Simulation summary

| compound | symmetry | case | method | cell volume per atom [Å³ per atom] | lab value |
|---|---|---|---|---|---|
| BeCu2Cl4 | I-42m | at 16 gigapascals | HSE03 | 16 | - |
| CsSrP | P4/nmm | - | GGA-PBEsol | 37 | - |
| Te4SbAs3I4 | Cm | - | SevenNet-l3i5+D3(BJ) (machine-learned potential) | 33 | - |
| PbO | Fm-3m | - | LDA | 17 | PbO (P4/nmm): volume 19.83 Å³/atom (295 K, diffraction) |
| BeO | F-43m | +1.5% (001) biaxial strain | WC | 7 | unstrained BeO (P63mc): volume 6.90 Å³/atom (diffraction) |
| WPt8 | I4/mmm | - | BEEF-vdW | 16 | - |
| Ta2Nb2Fe | I4/mmm | - | r²SCAN | 17 | - |
| GaAg3 | P-6m2 | - | r²SCAN | 17 | - |